When BaMg2P2O8 (P-3) is calculated with mBEEF, the ΔEf is -3.1 eV/atom.
We ran HSE06 on SrNiF6 (R-3m) and found that its ΔEf is -2.6 eV/atom.
We ran optB88-vdW on Mn2CoSn (F-43m) (-2.4% axial strain in the [111] direction) and found that its calculated E_gap is 0.0 eV.
When CsSbSTe (R3m) is calculated with GAM, the lowest zone-center optical phonon frequency (negative if imaginary) is -60.15 cm-1, the average ε∞ is 9.966 and the mean long-wavelength refractive index is 3.157.
When HgZnS2 (Pna21) (+1% biaxial strain in the (001) plane) is calculated with HSE06, the longest Zn–neighbour distance in the first coordination sphere is 2.373 Å and the εzz (z normal to the (001) plane) is -0.706 %.
We ran BEEF-vdW on PdZr2 (I4/mcm) and found that its N(E) within ~0.2 eV of EF is 1.258 states/eV per atom.
We ran r2SCAN on InGaAlN3 (P6_3mc) and found that its crystallographic density Dx is 5.660 g/cc, its nearest-neighbor distance averaged over all atoms is 1.943 Å, its cell length a is 3.266 Å, its lattice constant c is 16.10 Å and its ⟨dNN⟩ (In site, 4-fold coordination) is 2.108 Å.
When ordered In0.5Al0.5Sb (P-4m2) is calculated with PET-OMAD-S (machine-learned potential) (remark: without LO-TO splitting), the highest Γ-point phonon frequency is 315 cm-1.
When Sc2InAl2N5 (C2/m) is calculated with HSE06, the CBM effective mass is 0.53 m_0.
We ran r²SCAN+D3(BJ) on ZnC4H4S4 (C2) and found that its average ε∞ is 3.528 and its mean long-wavelength refractive index is 1.878.
When Hf2CO (P4/nmm) is calculated with PBEsol (remark: without LO-TO splitting), the highest Γ-point phonon frequency is 590 cm-1.
We ran PET-MAD-S 1.6 (machine-learned potential) on K3ZnF6 (P-1) (+1.5% biaxial strain in the (001) plane) and found that its elastic strain energy is 0.620 meV per atom and its direction-averaged in-plane stress σip (positive for tension) is 0.312 GPa.
Experimentally, unstrained GaPO4 (P3121) has a volume of 12.60 Å³/atom (173 K, diffraction). When GaPO4 (I-4) (+1.5% uniaxial strain along [110]) is calculated with vdW-DF3-opt2, the atomic volume is 14 Å3/atom.
We ran r2SCAN on In2GaAlSb2P2 (P1) (remark: doubtful) and found that its average ε∞ is 11.41 and its mean long-wavelength refractive index is 3.377.
When ordered MgSe0.75Te0.25 (Cm) is calculated with PBEsol, the bulk modulus B is 44 GPa.
When Ag2ZnSiSSe3 (Cm) is calculated with HSE06 (remark: doubtful: it includes the strain energy of another functional's geometry), the ΔEf is -0.5 eV/atom.